ScAgCsFrCl₆ (F4̄3m) by PET-MAD-S 1.6 (machine-learned potential) (remark: without LO-TO splitting) => highest optical phonon frequency at Γ 291 cm^-1
ordered Ge₀.₂₅Si₀.₇₅ (P2/m), -1% biaxial strain in the (010) plane by PET-OMat-S (machine-learned potential) (remark: without LO-TO splitting) => highest optical phonon frequency at Γ 497 cm^-1; vs experiment: Ge0.25Si0.75 (diamond-type random alloy, Fd-3m): highest zone-centre phonon = 502 cm⁻¹ (film, 300 K, Raman scattering)
B2 MnRh by MACE-MPA-0 (machine-learned potential) (remark: without LO-TO splitting) => highest optical phonon frequency at Γ 197 cm^-1
ScBrI₂ (Cm) by PET-OMAD-S+D3(BJ) (machine-learned potential) (remark: without LO-TO splitting) => highest optical phonon frequency at Γ 334 cm^-1
Zn₄SSe₂Te (R3m) by SevenNet-l3i5 (machine-learned potential) (remark: doubtful: this method may have relaxed the cell to another structure than the given one; without LO-TO splitting) => highest optical phonon frequency at Γ 222 cm^-1
nitrogen (P6₃/mmc) by r²SCAN+D3(BJ) (remark: without LO-TO splitting) => highest optical phonon frequency at Γ 2415 cm^-1; vs experiment: N2 (Pa-3): highest zone-centre phonon = 2328 cm⁻¹ (Raman)
Al₂In₅P₇ (R3m) by r²SCAN (remark: without LO-TO splitting) => highest optical phonon frequency at Γ 454 cm^-1
3R-NbS2 (R3m), +0.5% biaxial strain in the (0001) plane by HSE06+D3(BJ) (remark: without LO-TO splitting) => highest optical phonon frequency at Γ 411 cm^-1; vs experiment: unstrained NbS2 (3-layer polytype, R3m): highest zone-centre phonon = 450 cm⁻¹ (Raman spectroscopy)
NbAgNa₂O₄ (I4̄2m) by r²SCAN+D3(BJ) (remark: without LO-TO splitting) => highest optical phonon frequency at Γ 812 cm^-1
Be3MgSeTe3 (R3m), -1.6% uniaxial strain along [0001] by PET-OMat-S (machine-learned potential) (remark: without LO-TO splitting) => highest optical phonon frequency at Γ 538 cm^-1
In₂TeSSe (Cc) by SevenNet-l3i5 (machine-learned potential) (remark: without LO-TO splitting) => highest optical phonon frequency at Γ 289 cm^-1
ScCsSSe (R3m) by PET-OMAD-S (machine-learned potential) (remark: without LO-TO splitting) => highest optical phonon frequency at Γ 302 cm^-1